Calculated properties

When Cd₂Pb₃Se₅ in R-3m, #166 (-1% strain applied along the [11-20] axis) is calculated with SevenNet-0 (machine-learned potential), the atomic volume is 27.3 Å^3/atom.
We ran HSE06 on SrNiCl6 in R-3 and found that its atomic volume is 25.1 Å^3/atom.
We ran BEEF-vdW on Ag₂AlSc₄Tl in R-3m, #166 and found that its atomic volume is 21.3 Å^3/atom.
When infinite-layer CaCuO₂ is calculated with WC, the atomic volume is 11.6 Å^3/atom.
We ran r²SCAN+D3(BJ) on SSnTaTe₃ in P3m1, #156 and found that its atomic volume is 28.0 Å^3/atom.
When Co₃Ni₂Si₅ in C2/m, #12 is calculated with r2SCAN, the atomic volume is 10.5 Å^3/atom.
We ran r2SCAN on Bi₄La₅Sb in I4/m, #87 (+1% strain applied along the [001] axis) and found that its atomic volume is 36.8 Å^3/atom.
When AuSn in Immm, #71 is calculated with r2SCAN (remark: doubtful: it relaxed to a cell whose proportions differ from the given one's by over 8%), the atomic volume is 23.0 Å^3/atom. Experiment gives AuSn (P63/mmc) a volume of 22.35 Å³/atom (diffraction).
When Pt₈Ti in I4/mmm, #139 is calculated with EAM (force field), the atomic volume is 15.2 Å^3/atom. When it is measured, the volume is 14.96 Å³/atom (diffraction).
When δ′-NTi₂ in I4₁/amd, #141 is calculated with PET-OMAD-S (machine-learned potential), the atomic volume is 12.3 Å^3/atom. Experimentally, it has a volume of 12.58 Å³/atom (diffraction).
When TiPd4Ge3 in I4/mmm is calculated with PET-OMat-S (machine-learned potential), the atomic volume is 15.8 Å^3/atom.
We ran MACE-MPA-0 (machine-learned potential) on MgS in P6₃mc, #186 and found that its atomic volume is 23.2 Å^3/atom. In experiments on MgS (Fm-3m), the volume is 17.61 Å³/atom (diffraction).
When In₂NOSc₆ in P4/mmm, #123 is calculated with r2SCAN, the atomic volume is 17.7 Å^3/atom.
When Fe₇Mn₃Ni₃Pd in P4mm, #99 is calculated with PBEsol (remark: doubtful), the atomic volume is 10.9 Å^3/atom.
We ran MACE-MPA-0 (machine-learned potential) on Ga₂Se₂Te in I4₁md, #109 (-0.75% equibiaxial strain in (001)) and found that its atomic volume is 29.7 Å^3/atom. Experimentally, unstrained Ga2Se2Te (I41md) has a volume of 28.26 Å³/atom (diffraction).
When CaPdPO6 in P312 is calculated with r²SCAN+rVV10, the atomic volume is 11.3 Å^3/atom.
When Cs₂PbS₄Zn₂ in C2/m, #12 is calculated with PBEsol, the atomic volume is 26.8 Å^3/atom.
When CdZnSi2O6 in P3m1 is calculated with PBEsol, the atomic volume is 10.3 Å^3/atom.
When Ba2SrCaS4 in Cmmm is calculated with PBEsol, the atomic volume is 28.5 Å^3/atom.
We ran PET-MAD-S 1.6 (machine-learned potential) on rutile GeO₂ in P4₂/mnm, #136 and found that its atomic volume is 9.3 Å^3/atom. Measurements on GeO2 (P42/mnm) find a volume of 9.26 Å³/atom (diffraction).
When Ge3Cl8 in F-43c is calculated with PET-MAD-S 1.6+D3(BJ) (machine-learned potential), the atomic volume is 30.0 Å^3/atom.
We ran PBEsol on Sc5IrIn4 in P4/mmm (-1% biaxial strain in the (001) plane) and found that its atomic volume is 20.5 Å^3/atom.
We ran MACE-MPA-0 (machine-learned potential) on Al₆Co₂IrRh₂Ru in Fmm2, #42 and found that its atomic volume is 13.0 Å^3/atom.
We ran PET-MAD-S 1.6 (machine-learned potential) on Ga₂MgY₃ in P4/mmm, #123 and found that its atomic volume is 24.3 Å^3/atom.